potassium cadmium fluoride [Pnma, no. 62], H in an interstitial position (Hᵢ)
functional: the study of a defect in DD-RSH-CAM (on r2SCAN+rVV10's structures)
DD-RSH-CAM donor ionization energy of interstitial hydrogen (level below E_C): 1.87 eV
defect acceptor level above the VBM (DD-RSH-CAM): 8.01 eV
DD-RSH-CAM energy separation between the deepest defect level and the nearer of the VBM and CBM: 1.87 eV

diopside (CaMgSi2O6) [C2/c]
functional: r²SCAN
volume: 10.9 Å³/atom
experiment: volume = 10.98 Å³/atom (diffraction)

BaAl₃O₁₀B₃ [P2₁3, no. 198]
functional: r²SCAN
elastic shear modulus: 15 GPa
Young's modulus: 35 GPa

Mo₃Cs₈AsO₁₆ [P1̄, no. 2], (101̄) slab
functional: r2SCAN+U
energy of adsorption E_ad of H bound to an anion: -1.57 eV

Ta₄Cu₂NaO₁₂ [Immm, no. 71]
functional: HSE06
theoretical minimum direct energy gap: 0.94 eV
crystallographic density D_x: 8.08 g/cm³
energy above the lowest-energy combination of other phases: 52 meV/atom

Mg₂BiYO₆ [R3, no. 146]
functional: r²SCAN
E_f: -2.49 eV per atom

NiHf3S6 [Pnma]
functional: r²SCAN
elastic shear modulus: 54 GPa
Young's modulus: 137 GPa

PbNa₂S₂ [P3̄m1, no. 164], substitutional Cl impurity at the S site (Cl_S)
functional: a hydrogen-like model (on r2SCAN's band mass)
remark: a hydrogen-like estimate
dopant donor level below the CBM: 0.00 eV
deepest defect transition level, from the nearer of the VBM and CBM: 0.00 eV

SrSiP2 [P41212]
functional: HSE06
theoretical minimum direct energy gap: 1.74 eV

Sr16Bi7PdPtSc7O48 [P-1]
functional: r²SCAN
magnetic moment: 0.00 μ_B/atom

NbHg₃Mg₈Te₁₂ [P1, no. 1]
functional: r2SCAN+rVV10
max. atomic moment: 1.82 μB
spontaneous magnetization: 0.00 T
ferromagnetic stabilization energy relative to the lowest competing magnetic order: -2 meV per magnetic atom

Hf₇YbO₆N₆ [Pa3̄, no. 205]
functional: r²SCAN
elastic shear modulus: 97 GPa
Young's modulus: 254 GPa